Simulation summary

crystal	space group	method	remark	result	experimental value
Mg2NiCo2Se5	I-4m2	r2SCAN	the magnetic order is undecided	magnetic moment 0.40 Bohr magnetons per atom	-
LiCa4Sb3O	I4/mcm	r2SCAN+rVV10	-	ρ_calc 4.01 g cm⁻³; E_hull (compound itself excluded from the hull) 13 meV/atom; atomisation energy per atom 3.99 eV per atom	-
LiFeO2 (lithium iron(III) oxide)	P-4n2	r2SCAN+U	-	ΔH_f -1.86 eV per atom	LiFeO2 (alloy, Fm-3m): formation enthalpy -750.7 kJ/mol (solution calorimetry)
Mn4Ir2TlTe2	I4/mmm	r2SCAN	-	ΔH_f -0.43 eV per atom	-
cubic perovskite SrCrO3	Pm-3m	r2SCAN	-	ΔH_f -2.68 eV per atom	-
CsFeF4	P4/mmm	r2SCAN+U	-	epitaxial strain on iron (001) at the optimal symmetry-conserving lattice match 2.7 %	-
CrO (chromium(II) oxide)	P42/mmc	r2SCAN	-	magnetic moment 0.00 Bohr magnetons per atom	-
Co7Si3	R-3m	r2SCAN	-	largest atom-resolved magnetic moment 1.73 μB; magnetisation μ_0M 0.97 T; Fermi-level spin polarization magnitude 43 %; energy gain of the FM state over the most stable alternative spin configuration 58 meV per magnetic atom	-
ZrNi4Be	P6/mmm	r2SCAN	-	ρ_calc 7.80 g cm⁻³; E_hull (compound itself excluded from the hull) 84 meV/atom; atomisation energy per atom 5.05 eV per atom; DOS at the Fermi level 0.52 per eV per atom	-
Cr2O3 (chromia)	R-3c	r2SCAN	-	ΔH_f -2.45 eV per atom	formation enthalpy -1139.7 kJ/mol (298 K)
Co2B (dicobalt boride)	I4/mcm	r2SCAN	-	atomic volume 8.6 Å^3/atom	volume 8.85 Å³/atom (diffraction)
Be4Co3S7	C2	r2SCAN	-	magnetic moment 0.00 Bohr magnetons per atom	-
BaMn2O3	Immm	r2SCAN	-	largest atom-resolved magnetic moment 3.91 μB; magnetisation μ_0M 0.00 T; energy gain of the FM state over the most stable alternative spin configuration -130 meV per magnetic atom	ordered moment 4.7 μB (for Mn, roughly, at 3 K, by neutron diffraction, on a powder)
SrZn(CO3)2	I-42d	HSE06	-	calculated VBM–CBM gap 6.24 eV	-
Li2HfO3	C2/m	r2SCAN	-	ρ_calc 6.57 g cm⁻³; E_hull (compound itself excluded from the hull) 33 meV/atom; atomisation energy per atom 5.98 eV per atom	Li2HfO3 (Cc): density 6.54 g/cm³ (directly measured, not X-ray density)
tetragonal spinel zinc manganite	-	r2SCAN	-	ΔH_f -1.99 eV per atom	formation enthalpy -1337 kJ/mol (hetaerolite, 298.15 K)
ThOs3P2	P6/mmm	r2SCAN	-	calculated VBM–CBM gap 0.00 eV	-
Li2ThO3	C2/c	r2SCAN	-	specific capacity for lithium removal in the first oxidation step 91 mAh/g; specific capacity for the first step of reduction by lithium 365 mAh/g	-
KCo2S2	I4/mmm	r2SCAN	-	epitaxial strain on nickel (001) at the optimal symmetry-conserving lattice match 5.3 %; smallest commensurate supercell area on Ni(001) with at most 2% strain 54 Å²; epitaxial strain on Ni(001) (best simple symmetry-preserving lattice match) 5.3 %; misfit strain for the best simple lattice match to Ni(001) 5.3 %	-
Mn2BiP	P63/mmc	r2SCAN	-	magnetic moment 0.00 Bohr magnetons per atom	-
La2Mn2O3Se2	I4/mmm	r2SCAN	-	atomic volume 18.0 Å^3/atom	-
MnFe2Se3	I-4m2	r2SCAN	-	atomic volume 23.4 Å^3/atom	-
BaGdFe2O5	P4/mmm	r2SCAN	-	epitaxial strain on iron (001) at the optimal symmetry-conserving lattice match 3.2 %; smallest commensurate supercell area on Fe(001) with at most 2% strain 140 Å²; epitaxial strain on Fe(001) (best simple symmetry-preserving lattice match) 3.2 %; misfit strain for the best simple lattice match to Fe(001) 3.2 %	-
Be2CoS3	I-4m2	r2SCAN	-	epitaxial strain on nickel (001) at the optimal symmetry-conserving lattice match 0.7 %; smallest commensurate supercell area on Ni(001) with at most 2% strain 12 Å²; epitaxial strain on Ni(001) (best simple symmetry-preserving lattice match) 0.7 %; misfit strain for the best simple lattice match to Ni(001) 0.7 %	-